K3V5O14 (P31m): calculated and measured properties

### Lattice constant c
| source | value | notes |
|---|---|---|
| r2SCAN | 5.063 Å | calculated |
| measured | 4.991 Å | - |
| measured | 4.943 Å | 100 K, diffraction |

### Lattice constant a
| source | value | notes |
|---|---|---|
| r2SCAN | 8.645 Å | calculated |
| measured | 8.697 Å | 100 K, diffraction |

### Volume
| source | value | notes |
|---|---|---|
| r²SCAN+U | 14.9 Å³/atom | calculated |
| r2SCAN | 14.89 Å³/atom | calculated |
| r²SCANh | 14.82 Å³/atom | calculated |
| r²SCAN+rVV10 | 14.33 Å³/atom | calculated |
| measured | 14.72 Å³/atom | 100 K, diffraction |